{"compound": "CoNi4Si10", "space_group": "Immm", "method": "DFT-PBEsol", "a [Å]": 3.800, "b-axis length [Å]": 5.340, "unit-cell edge length c [Å]": 19.00, "crystallographic density Dx [g/cm3]": 4.951, "mean NN distance [Å]": 2.306, "shortest bond length from Ni to its first coordination sphere [Å]": 2.308}
{"compound": "Li2HfWO6", "space_group": "R3", "method": "DFT-PBE", "a [Å]": 5.207, "unit-cell edge length c [Å]": 13.94, "crystallographic density Dx [g/cm3]": 7.186, "mean NN distance [Å]": 1.966, "shortest bond length from Hf to its first coordination sphere [Å]": 2.015, "maximum distance from Hf to its first-shell neighbors [Å]": 2.160}
{"compound": "Ti2N2O", "space_group": "No. 36", "system": "-1% biaxial strain in the (100) plane", "method": "DFT-r2SCAN", "a [Å]": 10.14, "b-axis length [Å]": 5.957, "unit-cell edge length c [Å]": 5.380, "crystallographic density Dx [g/cm3]": 2.856, "mean NN distance [Å]": 1.850, "shortest bond length from N to its first coordination sphere [Å]": 1.897}
{"compound": "Al2CuIr", "space_group": "No. 186", "system": "-2.4% uniaxial strain along [1-100]", "method": "DFT-PBEsol", "a [Å]": 4.084, "unit-cell edge length c [Å]": 7.804, "crystallographic density Dx [g/cm3]": 8.992, "mean NN distance [Å]": 2.471, "shortest bond length from Cu to its first coordination sphere [Å]": 2.496, "maximum distance from Cu to its first-shell neighbors [Å]": 2.753}
{"compound": "MnP-type FeAs", "method": "DFT-PBE", "a [Å]": 5.468, "b-axis length [Å]": 3.275, "unit-cell edge length c [Å]": 6.045, "crystallographic density Dx [g/cm3]": 8.024, "mean NN distance [Å]": 2.336, "shortest bond length from Fe to its first coordination sphere [Å]": 2.336, "experiment": "a = 5.44, b = 3.371, c = 6.026 Å (diffraction, on the paper's own axes), density = 7.83 g/cm³"}
{"compound": "PtPdGeSi", "space_group": "No. 6", "system": "-2% biaxial strain in the (001) plane", "method": "DFT-PBEsol", "a [Å]": 5.530, "b-axis length [Å]": 3.521, "unit-cell edge length c [Å]": 6.212, "crystallographic density Dx [g/cm3]": 11.04, "mean NN distance [Å]": 2.438, "shortest bond length from Pt to its first coordination sphere [Å]": 2.401}
{"compound": "Cu8HfSrGe2", "space_group": "No. 65", "method": "DFT-PBEsol", "a [Å]": 4.939, "b-axis length [Å]": 8.656, "unit-cell edge length c [Å]": 8.195, "crystallographic density Dx [g/cm3]": 8.719, "mean NN distance [Å]": 2.536, "shortest bond length from Sr to its first coordination sphere [Å]": 2.862}
{"compound": "B2NP", "space_group": "No. 38", "system": "at 1 GPa", "method": "r2SCAN+D3(BJ)", "a [Å]": 6.846, "b-axis length [Å]": 2.826, "unit-cell edge length c [Å]": 15.04, "crystallographic density Dx [g/cm3]": 2.280, "mean NN distance [Å]": 1.576, "shortest bond length from N to its first coordination sphere [Å]": 1.411}
{"compound": "InZn3PAs2", "space_group": "No. 187", "method": "DFT-PBE", "a [Å]": 3.992, "unit-cell edge length c [Å]": 10.94, "crystallographic density Dx [g/cm3]": 5.408, "mean NN distance [Å]": 2.512}
{"compound": "ordered PtGe0.5Si0.5", "space_group": "No. 26", "system": "-0.8% uniaxial strain along [100]", "method": "DFT-PBEsol", "a [Å]": 3.623, "b-axis length [Å]": 6.048, "unit-cell edge length c [Å]": 5.678, "crystallographic density Dx [g/cm3]": 13.10, "mean NN distance [Å]": 2.442, "shortest bond length from Pt to its first coordination sphere [Å]": 2.405}
{"compound": "TaWSe3Te", "space_group": "No. 156", "system": "+1.2% biaxial strain in the (0001) plane", "method": "rev-vdW-DF2", "a [Å]": 3.475, "unit-cell edge length c [Å]": 13.12, "crystallographic density Dx [g/cm3]": 8.831, "mean NN distance [Å]": 2.618, "shortest bond length from Se to its first coordination sphere [Å]": 2.568, "maximum distance from Se to its first-shell neighbors [Å]": 2.612}
{"compound": "La2CoSiO6", "space_group": "P4/mmm", "method": "DFT-PBEsol", "a [Å]": 3.741, "unit-cell edge length c [Å]": 7.663, "crystallographic density Dx [g/cm3]": 7.135, "mean NN distance [Å]": 1.968}
{"compound": "ReMoTe4", "space_group": "No. 187", "system": "at 0.5 GPa", "method": "rVV10", "a [Å]": 3.650, "unit-cell edge length c [Å]": 13.77, "crystallographic density Dx [g/cm3]": 8.287, "mean NN distance [Å]": 2.750, "shortest bond length from Mo to its first coordination sphere [Å]": 2.773, "maximum distance from Mo to its first-shell neighbors [Å]": 2.773}
{"compound": "ordered W0.5Mo0.5SeTe", "space_group": "No. 187", "system": "-1.2% biaxial strain in the (0001) plane", "method": "rev-vdW-DF2", "a [Å]": 3.377, "unit-cell edge length c [Å]": 13.63, "crystallographic density Dx [g/cm3]": 8.549, "mean NN distance [Å]": 2.635, "shortest bond length from W to its first coordination sphere [Å]": 2.715, "maximum distance from W to its first-shell neighbors [Å]": 2.715}
{"compound": "BiPtRhLi", "space_group": "No. 216", "system": "at 6 GPa", "method": "DFT-PBEsol", "a [Å]": 6.302, "crystallographic density Dx [g/cm3]": 13.64, "mean NN distance [Å]": 2.729, "shortest bond length from Li to its first coordination sphere [Å]": 2.729, "maximum distance from Li to its first-shell neighbors [Å]": 2.729, "volume change [%]": -4.137}
{"compound": "HfTiGe2O8", "space_group": "Immm", "method": "DFT-PBE", "a [Å]": 5.986, "b-axis length [Å]": 6.527, "unit-cell edge length c [Å]": 6.633, "crystallographic density Dx [g/cm3]": 6.402, "mean NN distance [Å]": 1.948}
{"compound": "MnGaCsO4", "space_group": "No. 44", "method": "PBE+U", "a [Å]": 5.692, "b-axis length [Å]": 9.284, "unit-cell edge length c [Å]": 10.22}
{"compound": "GeSi2O6", "space_group": "No. 21", "system": "+1% uniaxial strain along [001]", "method": "DFT-PBE", "a [Å]": 5.178, "b-axis length [Å]": 9.095, "unit-cell edge length c [Å]": 5.782, "crystallographic density Dx [g/cm3]": 2.742, "mean NN distance [Å]": 1.648, "average strain perpendicular to the loading direction [%]": -0.434}
{"compound": "ordered AlTe0.5Se0.25S0.25", "space_group": "No. 6", "system": "-0.5% biaxial strain in the (100) plane", "method": "DFT-PBE", "a [Å]": 6.193, "b-axis length [Å]": 3.957, "unit-cell edge length c [Å]": 9.475, "crystallographic density Dx [g/cm3]": 3.391, "mean NN distance [Å]": 2.498, "shortest bond length from Al to its first coordination sphere [Å]": 2.346}
{"compound": "Hf2Zr2C3N", "space_group": "R-3m", "system": "+1% biaxial strain in the (0001) plane", "method": "DFT-r2SCAN", "a [Å]": 3.320, "unit-cell edge length c [Å]": 32.05, "crystallographic density Dx [g/cm3]": 9.601, "mean NN distance [Å]": 2.300, "shortest bond length from N to its first coordination sphere [Å]": 2.350, "maximum distance from N to its first-shell neighbors [Å]": 2.350}
{"compound": "ordered CdSe0.25Te0.75", "space_group": "No. 8", "system": "+2.4% biaxial strain in the (100) plane", "method": "DFT-r2SCAN", "a [Å]": 16.73, "b-axis length [Å]": 4.675, "unit-cell edge length c [Å]": 8.078, "crystallographic density Dx [g/cm3]": 5.468, "mean NN distance [Å]": 2.776, "shortest bond length from Te to its first coordination sphere [Å]": 2.824}
{"compound": "ZnBaF4", "space_group": "No. 166", "system": "at 5 GPa", "method": "DFT-PBEsol", "a [Å]": 4.039, "crystallographic density Dx [g/cm3]": 5.506, "mean NN distance [Å]": 2.190, "shortest bond length from Ba to its first coordination sphere [Å]": 2.547, "maximum distance from Ba to its first-shell neighbors [Å]": 2.561, "volume change [%]": -5.493}
{"compound": "PtTiTe4", "space_group": "No. 10", "system": "at 6 GPa", "method": "PBE+D3(BJ)", "a [Å]": 5.665, "b-axis length [Å]": 3.825, "unit-cell edge length c [Å]": 6.432, "crystallographic density Dx [g/cm3]": 8.979, "mean NN distance [Å]": 2.686, "shortest bond length from Te to its first coordination sphere [Å]": 2.661}
{"compound": "ordered Ga0.5Al0.5P", "space_group": "No. 156", "method": "DFT-PBEsol", "a [Å]": 3.847, "unit-cell edge length c [Å]": 6.333, "crystallographic density Dx [g/cm3]": 3.245, "mean NN distance [Å]": 2.359}
{"compound": "CoRh", "space_group": "No. 156", "system": "-1.2% biaxial strain in the (0001) plane", "method": "DFT-PBEsol", "a [Å]": 2.572, "unit-cell edge length c [Å]": 8.335, "crystallographic density Dx [g/cm3]": 11.26, "mean NN distance [Å]": 2.486, "shortest bond length from Co to its first coordination sphere [Å]": 2.410, "maximum distance from Co to its first-shell neighbors [Å]": 2.573}
{"compound": "In2Ag", "space_group": "No. 139", "method": "DFT-PBE", "a [Å]": 3.286, "unit-cell edge length c [Å]": 12.88, "crystallographic density Dx [g/cm3]": 8.063, "mean NN distance [Å]": 3.054, "shortest bond length from In to its first coordination sphere [Å]": 3.054, "maximum distance from In to its first-shell neighbors [Å]": 3.392}
{"compound": "Al3Sc3YN7", "space_group": "No. 160", "system": "+1.2% biaxial strain in the (0001) plane", "method": "DFT-PBEsol", "a [Å]": 3.128, "unit-cell edge length c [Å]": 52.50, "crystallographic density Dx [g/cm3]": 4.511, "mean NN distance [Å]": 2.174, "shortest bond length from Al to its first coordination sphere [Å]": 2.119, "maximum distance from Al to its first-shell neighbors [Å]": 2.145}
{"compound": "Cr2IrSr3O9", "space_group": "No. 15", "method": "PBE+U", "a [Å]": 5.617, "b-axis length [Å]": 9.736, "unit-cell edge length c [Å]": 13.90, "conventional unit-cell parameter β [degrees]": 92.20}
{"compound": "PbCdTe2", "space_group": "P3m1", "system": "at 1 GPa", "method": "DFT (LDA)", "a [Å]": 4.449, "unit-cell edge length c [Å]": 8.539, "crystallographic density Dx [g/cm3]": 6.522, "mean NN distance [Å]": 2.811, "shortest bond length from Te to its first coordination sphere [Å]": 2.727, "maximum distance from Te to its first-shell neighbors [Å]": 2.997}
{"compound": "ordered Sn0.5Ge0.5", "space_group": "No. 166", "method": "DFT (LDA)", "a [Å]": 4.266, "unit-cell edge length c [Å]": 21.25, "crystallographic density Dx [g/cm3]": 5.692, "mean NN distance [Å]": 2.588}
{"compound": "AgRh3Fe2O8", "space_group": "R3m", "method": "PBE+U", "a [Å]": 6.260, "unit-cell edge length c [Å]": 14.57}
{"compound": "14H-SiC", "method": "DFT-PBEsol", "a [Å]": 3.081, "unit-cell edge length c [Å]": 35.26, "crystallographic density Dx [g/cm3]": 3.216, "mean NN distance [Å]": 1.886, "shortest bond length from Si to its first coordination sphere [Å]": 1.885, "maximum distance from Si to its first-shell neighbors [Å]": 1.894, "experiment": "a = 3.08, c = 35.277 Å (diffraction); SiC (hexagonal, P63mc): density = 3.21 g/cm³ (293 K)"}